| crystal | space group | case | functional | remark | result | experiment |
|---|---|---|---|---|---|---|
| HgAsF<sub>4</sub> | P-1 | - | hybrid DFT (HSE06) | - | computed energy gap 4.72 eV | - |
| 4H-silicon carbide | - | - | DFT (r2SCAN) | - | formation energy per atom -0.30 eV/atom | formation enthalpy -66.6 kJ/mol (4H) |
| Sr2Rh3Zn | R-3m | - | DFT (r2SCAN) | - | shear modulus 37 GPa; modulus of elasticity 98 GPa | - |
| CdGeO3 | C2/c | - | hybrid DFT (HSE06) | - | computed direct band gap 3.48 eV; computed band gap in the presence of spin-orbit coupling 3.32 eV; density 5.86 g/cm3; decomposition energy (negative if stable) 1 meV atom⁻¹ | density 5.7 g/cm³ (diopside type, direct density measurement) |
| SnHgK<sub>2</sub>Te<sub>4</sub> | I-42m | - | r²SCAN+rVV10 | - | lattice contribution to the thermal conductivity at 300 K, maximized over direction (Boltzmann equation, r2SCAN functional) 1.11 W/(m K) | - |
| Gd<sub>2</sub>NaSe<sub>3</sub> | Immm | - | DFT (r2SCAN) | - | shear modulus 37 GPa; modulus of elasticity 90 GPa | - |
| TiCdLi<sub>2</sub>O<sub>4</sub> | P2/c | - | r²SCANh | - | computed direct band gap 4.41 eV; computed band gap in the presence of spin-orbit coupling 4.22 eV; density 4.97 g/cm3; decomposition energy (negative if stable) 62 meV atom⁻¹ | - |
| Al<sub>2</sub>CaP<sub>2</sub> | P6<sub>3</sub>/mmc | - | r²SCAN+rVV10 | - | κ<sub>lat</sub> along the a axis at 300 K from the phonon Boltzmann equation in r2SCAN 19.58 W/(m K); lattice thermal cond. κ<sub>latt</sub> ∥ b (T = 300 K, r2SCAN, Boltzmann eq.) 19.58 W/(m K); lattice thermal conductivity along [001] at 300 K obtained by solving the BTE with r2SCAN force constants 12.65 W/(m K); phonon MFP at 50% of cumulative κ<sub>L</sub> at 300 K from the Boltzmann transport equation with r2SCAN 42.5 nm; mean κ<sub>lat</sub> at 300 K with no phonon–isotope scattering (r2SCAN phonon BTE) 17.58 W/(m K); Γ<sub>4ph</sub>/Γ<sub>total</sub> of heat-carrying phonons at 300 K (r2SCAN, BTE) 6.6 % | - |
| PrZnSbO | P4/nmm | (103) surface | r²SCAN+rVV10 | may be polar | surface energy γ 0.92 J m⁻² | - |
| Sr2NiWO6 | I4/m | - | r²SCAN+U | - | computed direct band gap 3.53 eV | band gap 3.3 eV (powder, UV-vis diffuse reflectance) |
| Ir<sub>3</sub>ZrSi<sub>2</sub> | C2/m | - | r²SCAN+rVV10 | - | ratio of the second-largest to the largest principal plasma energy 0.91; solar absorptance of a flat surface 49 %; visible light transmission (VLT) at 10 nm film thickness 23 %; −ε′/ε″ (633 nm) 0.00; power reflection coefficient at 633 nm 48 %; variation of reflectance R with polarisation at 633 nm 6 points | - |
| ordered In<sub>1.5</sub>Al<sub>0.5</sub>O<sub>3</sub> | R-3 | - | a fit to the RPA's screening (on r²SCAN's bands) | - | screening parameter μ 1.42 Å⁻¹ | - |